- Hf2Ti7 (space group Amm2), +1% uniaxial strain along [100]: DFT-LDA longest distance from Hf to its first shell of neighbours 3.071 Å, mean transverse strain -0.210 %
- Ag2Pt3Ru5 (space group Cmmm, no. 65), +3% uniaxial deformation along [100]: DFT (PBE) longest distance from Pt to its first shell of neighbours 2.807 Å, mean transverse strain -0.985 %
- Al4In2N3As3 (space group Cm, no. 8): DFT (PBEsol) density of states within about 0.4 eV of the Fermi level 0.049 states/eV per atom
- Ge3Sb2Se3Te3 (space group C2/m, no. 12): MACE-MPA-0 (machine-learned potential) volume 27.7 Å³/atom
- AsNbO4 (space group P-1, no. 2): DFT (PBEsol) calculated smallest direct gap 2.301 eV
- BAlAsSb (space group Pmm2, no. 25), +1.5% [010] uniaxial strain, lateral dimensions fixed: DFT (PBEsol) mean distance to the nearest neighbour 2.294 Å, shortest distance from As to its first shell of neighbours 2.206 Å, longest distance from As to its first shell of neighbours 2.448 Å
- T-lanthanum cuprate (space group I4/mmm, no. 139), (110) biaxial strain, ε = +2.4%: DFT (PBE) density of states within about 0.2 eV of the Fermi level 0.164 states/eV per atom, energy relative to the unstrained cell 10.59 meV/atom, mean in-plane stress, positive in tension 4.994 GPa
- TiZrHfN3 (space group P3m1, no. 156): DFT (PBEsol) volume 10.8 Å³/atom
- Al2Zr4CO (space group P312, no. 149): MACE-MPA-0 (machine-learned potential) volume 16.8 Å³/atom
- ZnCdMg6O8 (space group P2/m, no. 10), (010) biaxial strain, ε = +1%: HSE06@PBE calculated band gap 4.29 eV
- hP12-tungsten diboride: DFT (PBE) lattice constant a 3.019 Å, lattice constant c 14.06 Å, density 12.29 g/cm³, mean distance to the nearest neighbour 1.941 Å, shortest distance from B to its first shell of neighbours 1.743 Å, longest distance from B to its first shell of neighbours 1.858 Å; vs measured: a = 2.986, c = 13.887 Å (polycrystal, Guinier X-ray powder diffraction); WB2 (hexagonal): density 12.75 g/cm³
- WSSe, 2D sheet: DFT (PBEsol) mean electron mass 0.47 m_e
- Pb2Zn2STe3 (space group Pm): DFT (PBEsol) hole mass (harmonic mean over directions) 0.350 m_e
- MoTe2 (molybdenum ditelluride), 2D sheet, -1% in-plane biaxial strain: DFT (r2SCAN) (remark: without LO-TO splitting) top optical phonon 294 cm-1
- OsCdBa2O6 (space group Fm-3m, no. 225), at p = 3 GPa: DFT (r2SCAN) net moment 0.20 μB/atom
- ordered Sn0.2Si0.8C (space group R3m, no. 160): DFT (PBEsol) calculated band gap 0.63 eV
- MnSr2O3Cl (space group P4/nmm, no. 129), ferromagnetic: HSEsol largest spin moment on one atom 3.607 μB
- Zn3SeTe2 (space group I-4m2, no. 119), +2.4% uniaxial deformation along [001]: mBJ mean electron mass 0.18 m_e
- MnS2 (space group Fd-3m), spins alternating (001) planes: DFT (PBE) net moment 0.00 μB/atom
- rock-salt lanthanum monosulfide (space group Fm-3m, no. 225): DFT (PBEsol) volume 24.4 Å³/atom; vs measured: volume 24.24 Å³/atom (diffraction)
- epsilon-ZrH2 (space group I4/mmm), at 12 GPa: DFT-LDA resistivity times mean free path, ρλ (along c) 17.32 10⁻¹⁶ Ω m²
- Pb2HfZrO6 (space group P4/mmm), at 4 GPa: DFT (PBEsol) calculated band gap 2.35 eV
- ordered Sn0.1Si0.9 (space group R3m, no. 160): GFN1-xTB (tight binding) volume 22.8 Å³/atom
- Ru2Si (space group P6_3/mmc, no. 194), at p = 3 GPa: DFT-LDA net moment 0.00 μB/atom